Simulation summary

The (102) surface of MgGa2SnN4 (I-42m) was studied in r2SCAN, where its ionization potential equals 5.1 eV.

anhydrite (CaSO₄) was studied in a hybrid's calculation of manganese's light (HSE06 ΔSCF on r2SCAN+U's structure, scaled to measurement), where its energy of Mn²⁺'s emission equals 2.561 eV.

Within HSE06, Cu₃CdNi₄V₁₆O₄₈ (C2) is found to have a formation energy of -2.1 eV/atom.

Within r2SCAN, Nb₃Mo₂O₁₂ (Pbcn) is found to have a density of 3.65 g/cm³, an energy above competing phases of 154 meV/atom, a cohesive energy of 6.25 eV/atom and a states at Fermi level of 0.27 per eV per atom.

Within G0W0 with the Bethe-Salpeter equation (from r2SCAN), BaSi₆ON₈ (Imm2) is found to have a calculated optical gap by G0W0 and the Bethe-Salpeter equation of 5.79 eV, an energy of the lowest direct exciton by G0W0 and the Bethe-Salpeter equation of 5.88 eV and a calculated binding energy of the exciton that the optical gap counts of 0.64 eV.

Within PBEsol, GaSbO₄ (Cmmm) is found to have a bulk modulus of 194 GPa.

Pr₄SbSe₃ (Cmmm) was studied in r2SCAN+rVV10 (remark: 100% if the elements aren't told apart), where its share of the equilibrium shape on its main form of face equals 67 %.

the Ba₃Pt₂Zn (001) surface (Pnma) was studied in r2SCAN, where its surface energy equals 0.5 J/m2.